Calculated properties

DFT-PBE run on zircon-type YbPO₄ finished: Yb spin moment = 0.81 μ_B
vdW-DF-cx run on cubic NiSe₂ finished: cell volume per atom = 16.8 Å³ per atom [experiment: volume = 17.67 Å³/atom (diffraction)]
rVV10 run on wurtzite CdS (No. 186) finished: bulk modulus K = 55 GPa [experiment: bulk modulus = 62.7 GPa (wurtzite)]
rVV10 run on graphite (C) (No. 194) finished: cell volume per atom = 8.9 Å³ per atom [experiment: volume = 8.82 Å³/atom (diffraction)]
r2SCAN0 run on monoclinic NaSbS2 (C2/c), on the r2SCAN structure finished: computed direct band gap = 2.35 eV [experiment: NaSbS2 (alloy, Fm-3m): smallest direct gap = 2.0 eV (film, optical absorption)]
DFT-PBE run on Ba₃ThSe₇ (barium thorium selenide) (No. 44) finished: cell volume per atom = 32.3 Å³ per atom
r2SCAN0 run on BaMn₂As₂ (barium manganese arsenide) (No. 139) (remark: in its own antiferromagnetic order) finished: net magnetic moment μ = 0.00 μ_B/atom
LAK run on CuNb₃O₈ (copper niobium oxide) (No. 14) finished: enthalpy of formation = -2.67 eV atom⁻¹
DFT-r2SCAN run on hcp Er finished: orientation-averaged shear modulus G = 32.0 GPa, effective isotropic Young modulus Y = 77.5 GPa, aggregate Poisson's ratio = 0.212, elastic stiffness coefficient c11 = 90.9 GPa, elastic stiffness coefficient c12 = 31.2 GPa, elastic stiffness coefficient c13 = 17.9 GPa [experiment: shear modulus = 30 GPa (298 K), Young's modulus = 73.2 GPa (hexagonal, 298 K), Poisson's ratio = 0.237 (polycrystal, 295 K), C11 = 83.67 GPa (hcp, 300 K), C12 = 29.4 GPa (hexagonal, single crystal, 298 K), C13 = 22.22 GPa (hcp, 300 K)]
SCAN run on sylvanite AgAuTe₄ finished: orientation-averaged shear modulus G = 20.1 GPa, effective isotropic Young modulus Y = 49.3 GPa, aggregate Poisson's ratio = 0.229, elastic stiffness coefficient c11 = 61.0 GPa, elastic stiffness coefficient c12 = 21.2 GPa, elastic stiffness coefficient c13 = 20.6 GPa
HSEsol run on Eu₂W₃O₁₂ (europium tungsten oxide) (No. 15) finished: enthalpy of formation = -2.53 eV atom⁻¹
PBE0 run on hcp Sc finished: cell parameter a = 3.291 Å, lattice constant c = 5.337 Å [experiment: a = 3.309, c = 5.273 Å (α)]
HSE06 with spin-orbit coupling run on La₁₀OSe₁₄ (No. 142), r2SCAN+rVV10 optimized structure finished: computed VBM–CBM gap = 2.16 eV
MS2 run on BaZnF₄ (barium zinc fluoride) (No. 36) finished: orientation-averaged shear modulus G = 25.1 GPa, effective isotropic Young modulus Y = 66.0 GPa, aggregate Poisson's ratio = 0.314, elastic stiffness coefficient c11 = 132 GPa, elastic stiffness coefficient c12 = 45.0 GPa, elastic stiffness coefficient c13 = 64.3 GPa
DFT-PBEsol run on CaNb₂O₆ (calcium niobium oxide) (No. 60) finished: static εr = 20.3 [experiment: static permittivity = 22.8 (298 K, component 11, at 5-500 kHz)]
r2SCAN, Reuss's bound at 300 K run on titanite-type CaSi2O5 (C2/c) finished: bulk modulus K = 169 GPa [experiment: bulk modulus = 178.2 GPa (titanite A2/a, isothermal, A2/a phase stable above about 0.2 GPa, K' fixed at 4, high-pressure X-ray diffraction)]